First-principles data

Q: What does r2SCAN meta-GGA give for TaZrHf2Se8 (No. 10) (under uniaxial strain of -0.5% in the [010] direction) (remark: doubtful)?
A: The DOS within ~0.4 eV of EF is 0.239 states/eV per atom.

Q: What does r2SCAN meta-GGA give for AlTa3C2 MAX phase (under uniaxial strain of -2.25% in the [0001] direction)?
A: The DOS within ~0.4 eV of EF is 0.196 states/eV per atom, the E_strain is 7.635 meV/atom and the uniaxial stress (+ tensile, − compressive) is -7.786 GPa.

Q: What does DFT (PBEsol) give for CrFe4B2Si (I4/mcm)?
A: The DOS within ~0.4 eV of EF is 0.966 states/eV per atom, the DOS spin polarization near EF is -15.05 % and the largest on-site spin moment is 1.329 Bohr magnetons.

Task: estimate the DFT (PBE) result for TaNb5C6 (P-6) (+2% biaxial strain in the (0001) plane).
Answer: DOS within ~0.4 eV of EF 0.537 states/eV per atom

Q: What does DFT (PBE) give for ReMoW2S8 (No. 25) ((010)-plane biaxial strain: +1.5%)?
A: The DOS within ~0.4 eV of EF is 0.239 states/eV per atom.

Q: What does TPSS give for CrTiNbN3 (P-3m1) (P-3m1 order with 33% unlike pairs)?
A: The DOS within ~0.4 eV of EF is 0.384 states/eV per atom, the DOS spin polarization near EF is -7.90 % and the largest on-site spin moment is 2.372 Bohr magnetons.

Task: estimate the DFT-LDA result for vanadium dioxide (No. 87) (under an applied pressure of 5 GPa) (remark: doubtful: the average over energy may be far from the value at the Fermi level itself, and can even change the other way).
Answer: DOS within ~0.4 eV of EF 0.483 states/eV per atom and DOS spin polarization near EF 78.86 %

Task: estimate the WC result for Si11C (Cm) (+4.5% shear strain between [010] and [001]).
Answer: DOS within ~0.4 eV of EF 0.087 states/eV per atom

Task: estimate the optB88-vdW result for NbIr2RuO8 (No. 35).
Answer: DOS within ~0.4 eV of EF 0.418 states/eV per atom

When unstrained MnCuSb (F-43m) is measured, the ordered moment is 3.4 μB (for Mn, 10 K, time-of-flight neutron powder diffraction refinement).
Q: What does revTPSS give for MnCuSb (No. 119) (under uniaxial strain of -4.5% in the [100] direction)?
A: The DOS within ~0.4 eV of EF is 0.363 states/eV per atom and the largest on-site spin moment is 3.875 Bohr magnetons.

Task: estimate the DFT-LDA result for ReMo3S8 (No. 44) ((001)-plane biaxial strain: -1%).
Answer: DOS within ~0.4 eV of EF 0.227 states/eV per atom, E_strain 1.602 meV/atom and avg. in-plane stress (+ = tension) -1.665 GPa

Task: estimate the rev-vdW-DF2 result for Mo2SeTe3 (P21/m).
Answer: DOS within ~0.4 eV of EF 0.365 states/eV per atom